crystal & symmetry & system & functional & remark & result & experiment \\
\hline
In2GaAs3 & I-4m2 & P substituting for As (next to 2 Ga and 2 In), 1 in 15 & DFT-PBE & doubtful: it includes the strain energy of another functional's geometry & substitution energy 0.0 eV & - \\
K$_{2}$SiF$_{6}$ & - & (110) thin film, ~12 Å thick, outermost F replaced by Br & DFT-r2SCAN & - & ionization energy 4.3 eV & - \\
Pd$_{5}$PtSi$_{3}$ & Amm2 & - & MACE-MPA-0 (machine-learned potential) & - & volume 15 Å³ per atom & - \\
Y2O3 & R-3c & - & DFT-r2SCAN & - & calculated band gap 5.1 eV & Y2O3 (Ia-3): band gap = 5.6 eV (approximate) \\
Mg2GeSiN4 & Pc & S substituting for N (site 3 of 4), 1 in 16 & PW91 & - & net spin moment of the cell 1 μB; largest spin moment on one atom 0.315 μB & - \\
WNbS$_{2}$Se$_{2}$ & P$\bar{6}$m2 & fluorine on the sulfur site, 1-in-8 replacement & GFN1-xTB (tight binding) & doubtful: it relaxed to a cell whose proportions differ from the given one's by over 8% & density of states within about 0.4 eV of the Fermi level 0.511 states/eV per atom & - \\
orthorhombic perovskite NbKO$_{3}$ & - & neutral vacant potassium site, 30-atom supercell & DFT-PBE & doubtful & net spin moment of the cell 0.308 μB; largest spin moment on one atom 0.029 μB & - \\
VBrCl & Cm & neutral chlorine on the bromine site, 36-atom cell, chemical potentials of the pure elements & optB88-vdW & doubtful: it includes the strain energy of another functional's geometry & formation energy -0.5 eV & - \\
SnGeSeTe(11$\bar{2}$0) surface & R3m & film 8.4 angstroms in thickness & DFT-PBEsol & - & surface energy 0.3 J/m² & - \\
Mg2CdO3 & I4/mmm & (110) surface, 8.9 Å film & DFT-PBEsol & - & electron affinity 3.2 eV & - \\
CdI2-type FeBr$_{2}$ & - & free-standing 2D crystal, 1 layer thick & r2SCAN+rVV10 & - & magnetic moment 1.3 μB per atom & - \\
Hf$_{4}$SeS$_{7}$ & - & free-standing 2D crystal & GLLB-SC & - & calculated band gap 2.0 eV & - \\
Sn$_{4}$Ni$_{3}$ & C2/m & - & DFT (LDA) & doubtful: it includes the strain energy of another functional's geometry & formation energy -0.2 eV per atom & formation enthalpy = -168 kJ/mol (298 K) \\
In$_{4}$Se$_{3}$S & P3m1 & neutral selenium on the indium site (site 3 of 4), 32-atom supercell & PBE+D3(BJ) & doubtful: the moment doesn't fit the electron count, so bands are partly filled on this k-mesh & net spin moment of the cell 0.778 μB; largest spin moment on one atom 0.178 μB & - \\
Au$_{3}$Pd$_{5}$ & I4/mmm & - & WC & doubtful & density of states within about 0.4 eV of the Fermi level 0.879 states/eV per atom; energy of mixing from Au and Pd in the Fm-3m structure -76.19 meV/atom & - \\
NbZrSi$_{2}$ & Pmc2$_{1}$ & scandium on the zirconium site, 12.5% Sc doping & DFT-PBE & - & lattice constant a 3.760 Å; lattice constant b 5.187 Å; lattice constant c 6.787 Å; mean distance from the doped site to its 7 nearest neighbours 2.717 Å; change in volume per atom -0.113 % & - \\
NiRuAl2 & P4/mmm & - & LDA (VWN) & - & density of states within about 0.4 eV of the Fermi level 0.272 states/eV per atom & - \\
Sn$_{2}$STe & R$\bar{3}$m & bismuth on the tin site, 1-in-14 replacement & SCAN & doubtful: it relaxed to a cell whose proportions differ from the given one's by over 8% & substitution energy 0.6 eV & - \\
Y2ScIn3AlGaN8 & Cm & - & DFT-PBE & - & calculated band gap 1.0 eV & - \\
Zn$_{2}$PI & R3m & - & DFT (LDA) & - & electron effective mass 0.14 electron masses & - \\
AgLaO$_{2}$(11$\bar{2}$0) surface & R$\bar{3}$m & film 5.8 angstroms in thickness & HSE06@PBE & - & ionization energy 5.0 eV & - \\
Ni$_{16}$Mn$_{6}$Ge$_{7}$ & Fm$\bar{3}$m & - & DFT-PBEsol & - & density of states within about 0.4 eV of the Fermi level 0.644 states/eV per atom; largest spin moment on one atom 3.540 μB & - \\
diamond-cubic Ge & Fd-3m & - & WC & - & volume 23 Å³ per atom & volume = 22.64 Å³/atom (298 K, diffraction) \\
ilmenite SnMgO$_{3}$ & - & - & HSE06@PBE & - & calculated band gap 4.5 eV & SnMgO3 (phase not stated): optical gap = 3.38 eV (film, direct allowed, spray-deposited from 1:1 Mg:Sn solution, annealed at 500 C, Tauc plot) \\